NiC6ON2H4Cl2 (P2/c): calculated and measured properties

Volume. Calculations give 11.4 Å³/atom with r²SCAN+rVV10. In the lab it is 11.98 Å³/atom (293 K, diffraction).